r2SCAN+D3(BJ) gives trigonal Hf2Se3Te (No. 156) (-0.75% uniaxial deformation along [1-100]) a lattice constant a of 3.780 Å, a lattice constant c of 12.76 Å, a density of 7.551 g/cm³, a mean distance to the nearest neighbour of 2.696 Å, a shortest distance from Te to its first shell of neighbours of 2.867 Å and a longest distance from Te to its first shell of neighbours of 2.874 Å.
Experiment gives SiS2 (orthorhombic, Ibam) at ambient pressure a density of 2.02 g/cm³. HSE06+D3 predicts that HP1-SiS2 (P = 2 GPa) has a lattice constant a of 6.042 Å, a lattice constant b of 7.610 Å, a lattice constant c of 5.772 Å, a density of 2.384 g/cm³, a mean distance to the nearest neighbour of 2.115 Å and a shortest distance from Si to its first shell of neighbours of 2.113 Å.
In experiments on CaMgAsO4F (C2/c), a = 6.683, b = 8.95 Å (X-ray diffraction, on the paper's own axes) and the density is 3.77 g/cm³ (tilasite, measured specific gravity). r2SCAN meta-GGA predicts that CaMgAsO4F (C2/c) has a lattice constant a of 6.698 Å, a lattice constant b of 8.944 Å, a lattice constant c of 7.065 Å, a density of 3.801 g/cm³, a mean distance to the nearest neighbour of 1.815 Å and a β of the conventional cell of 113.4 °.
DFT (PBEsol) predicts that monoclinic Zn2MgSb2 (No. 12) has a lattice constant a of 7.441 Å, a lattice constant b of 4.298 Å, a lattice constant c of 7.181 Å, a density of 5.764 g/cm³, a mean distance to the nearest neighbour of 2.758 Å and a mean distance from Sb to its 7 nearest neighbours of 2.834 Å.
r2SCAN meta-GGA predicts that Mg2La2Pd (I4/mmm) (+1.5% biaxial strain in the (001) plane) has a lattice constant a of 3.709 Å, a lattice constant c of 20.23 Å, a density of 5.168 g/cm³, a mean distance to the nearest neighbour of 3.130 Å, a shortest distance from Pd to its first shell of neighbours of 3.144 Å and a longest distance from Pd to its first shell of neighbours of 3.144 Å.
r2SCAN meta-GGA gives Sc2TiNbGe2 (P-4m2) a lattice constant a of 3.910 Å, a lattice constant c of 7.349 Å, a density of 5.556 g/cm³ and a mean distance to the nearest neighbour of 2.783 Å.
In experiments on Si2N2O (Cmc21), a = 8.843, b = 5.473, c = 4.835 Å (diffraction, on the paper's own axes). In experiments on unstrained Si2N2O (Cmc21), the density is 2.8 g/cm³ (theoretical (fully dense) density). r2SCAN meta-GGA predicts that Si2N2O (Cmc21) (+3% biaxial strain in the (001) plane) has a lattice constant a of 9.155 Å, a lattice constant b of 5.667 Å, a lattice constant c of 4.806 Å, a density of 2.669 g/cm³, a mean distance to the nearest neighbour of 1.680 Å and a shortest distance from Si to its first shell of neighbours of 1.648 Å.
HSE06+D3 gives monoclinic PNO2F6 (No. 12) (P = 1 GPa) (remark: doubtful: two programs disagree under rVV10) a lattice constant a of 8.571 Å, a shortest distance from N to its first shell of neighbours of 1.122 Å, a longest distance from N to its first shell of neighbours of 1.122 Å and a change in volume of -4.386 %.